Calculations on a 2D form of BiSbTe3 with HSEsol yield a calculated largest gap near EF of 1.179 eV and a calculated E_gap (HOMO-LUMO) of 1.179 eV.
With DFT-HSE06, we obtain for Sb substituting for Si in SiGe3C4 (P-43m) (1 in 4) a calculated largest gap near EF of 2.226 eV and a calculated E_gap (HOMO-LUMO) of 0.000 eV.
Calculations on WMoS4 (P-6m2, no. 187) with DFT-PBE yield a calculated largest gap near EF of 0.804 eV and a calculated E_gap (HOMO-LUMO) of 0.804 eV. As measured, WMoS4 (alloy, P63/mmc) has a band gap of 1.4 eV (photoluminescence at ambient conditions).
Calculations on Si_Ge⁰ in Si2GeO6 (C2, no. 5) (36-atom cell) with HSE06@PBE yield a calculated largest gap near EF of 6.642 eV and a calculated E_gap (HOMO-LUMO) of 6.642 eV.
Calculations on a neutral H interstitial in GeSi7 (Pm) (32-atom cell) with DFT-r2SCAN yield a calculated largest gap near EF of 0.578 eV and a calculated E_gap (HOMO-LUMO) of 0.000 eV.
With DFT-PBE, we obtain for Va_Pb⁰ (site 2 of 3) in Pb6SnSe7 (I4/mmm, no. 139) (28-atom cell) a calculated largest gap near EF of 0.384 eV and a calculated E_gap (HOMO-LUMO) of 0.000 eV.
With PBE+SOC, we obtain for rh-In2O3 a calculated largest gap near EF of 1.196 eV and a calculated E_gap (HOMO-LUMO) of 1.196 eV. Experimentally, it has a band gap of 3.0 eV (corundum type, approximate).
With HSE06@PBE, we obtain for Cd_i⁰ in wurtzite CdTe (36-atom cell) (remark: doubtful) a calculated largest gap near EF of 0.661 eV. Measurements on CdTe (P63mc) find a band gap of 1.47 eV (film, UV-Vis absorption).
With revTPSS, we obtain for Mg_In (site 4 of 4) in In2AlSb3 (P3m1, no. 156) (1 in 12) a calculated largest gap near EF of 0.226 eV and a calculated E_gap (HOMO-LUMO) of 0.000 eV.
Calculations on W4S7Te (P3m1, no. 156) with revTPSS yield a calculated largest gap near EF of 0.241 eV and a calculated E_gap (HOMO-LUMO) of 0.241 eV.
With PBEsol+D3(BJ), we obtain for GeSi5N8 (I-4, no. 82) a calculated largest gap near EF of 3.490 eV and a calculated E_gap (HOMO-LUMO) of 3.490 eV.
With HSE06@PBE, we obtain for Sn substituting for Si in 3C-SiC (F-43m) (1 in 16) a calculated largest gap near EF of 2.288 eV and a calculated E_gap (HOMO-LUMO) of 2.288 eV. As measured, undoped SiC (3C, F-43m) has a band gap of 2.39 eV (298 K).
Calculations on P substituting for S (next to 3 Cd and 1 Hg) in CdHgS2 (R3m) (1 in 14) with DFT-HSE06 yield a calculated largest gap near EF of 0.689 eV, a calculated E_gap (HOMO-LUMO) of 0.160 eV, a cell spin magnetic moment of 1 μ_B and a max. atomic spin moment ms of 0.124 μ_B.
Calculations on a neutral Pb interstitial in PbSb2O6 (P-31m) (27-atom cell) with mBJ yield a calculated largest gap near EF of 2.567 eV and a calculated E_gap (HOMO-LUMO) of 2.567 eV. In experiments on PbSb2O6 (P-31m), the optical gap is 3.54 eV (taking the edge as indirect, at an unstated temperature, by diffuse reflectance, on a powder).
Calculations on Nb_Zr (site 1 of 2) in Zr3HfO8 (Pmm2, no. 25) (1 in 6) with DFT-PBEsol yield a calculated largest gap near EF of 3.387 eV and a calculated E_gap (HOMO-LUMO) of 0.000 eV.
With HSEsol, we obtain for Li_i⁰ in K4ZnAs2 (R-3m, no. 166) (28-atom cell) a calculated largest gap near EF of 0.855 eV, a calculated E_gap (HOMO-LUMO) of 0.000 eV and a max. atomic spin moment ms of 0.014 μ_B.
With HSE03, we obtain for Si a calculated largest gap near EF of 1.045 eV and a calculated E_gap (HOMO-LUMO) of 1.045 eV. When it is measured, the band gap is 1.12 eV (cubic, 298 K).
Calculations on a neutral Cu vacancy in chalcopyrite CuGaSe2 (I-42d) (32-atom cell) with DFT-PBE yield a calculated largest gap near EF of 0.296 eV and a calculated E_gap (HOMO-LUMO) of 0.000 eV. In the lab, undoped CuGaSe2 (I-42d) shows a band gap of 1.68 eV (bulk).
Calculations on TiSnS4 (P3m1, no. 156) with PBE+D3(BJ) yield a calculated largest gap near EF of 0.362 eV and a calculated E_gap (HOMO-LUMO) of 0.362 eV.
With PBE+D3(BJ), we obtain for In3Al2P5 (Imm2, no. 44) a calculated largest gap near EF of 1.511 eV and a calculated E_gap (HOMO-LUMO) of 1.511 eV. In experiments on In3Al2P5 (alloy, P63mc), the band gap is 2.23 eV (nanostructure, 300 K, photoluminescence).
Calculations on Cu_Cd in CdZnSeTe (R3m, no. 160) (1 in 7) with revPBE yield a calculated largest gap near EF of 1.018 eV and a calculated E_gap (HOMO-LUMO) of 0.000 eV.
Calculations on Zn_Ga in monoclinic InGaO3 (C2/m, no. 12) (25% Zn) with r²SCAN0 yield a calculated largest gap near EF of 2.285 eV, a calculated E_gap (HOMO-LUMO) of 1.586 eV, a cell spin magnetic moment of 1 μ_B and a max. atomic spin moment ms of 0.658 μ_B. Experiment gives undoped InGaO3 (β-Ga2O3 type, C2/m) a band gap of 3.3 eV (approximate).
Calculations on Va_O⁰ (next to 2 Nb and 1 Ta) in TaNbO5 (Pm, no. 6) (28-atom cell) with DFT (LDA) yield a calculated largest gap near EF of 1.587 eV and a calculated E_gap (HOMO-LUMO) of 0.209 eV.
With HSE06@PBE, we obtain for Cd substituting for Zn in Li2ZnSnSe4 (I-4) (1 in 4) a calculated largest gap near EF of 2.279 eV and a calculated E_gap (HOMO-LUMO) of 2.279 eV. As measured, undoped Li2ZnSnSe4 (Pc) has a band gap of 2.0 eV (powder, diffuse reflectance).